{"compound": "WCa3O6", "space_group": "No. 148", "experiment": "WCa3O6 (P21/c): band gap = 3.6 eV (powder, diffuse reflectance)", "method": "mTASK", "calculated band gap [eV]": 4.60}
{"compound": "In4PAs2Sb(100)", "space_group": "No. 121", "system": "9.2 Å thick layer", "method": "HISS", "calculated band gap [eV]": 0.00}
{"compound": "Zr6CuAs2", "system": "(10-10) film, about 13 Å thick (on the ordered crystal's own axes), with Ti for the outermost Zr", "method": "r²SCAN", "calculated band gap [eV]": 0.00}
{"compound": "CsAgRuCl6", "space_group": "P312", "method": "r²SCAN", "remark": "doubtful: the gap is so narrow that the bands may be crossed or inverted", "calculated band gap [eV]": 0.07}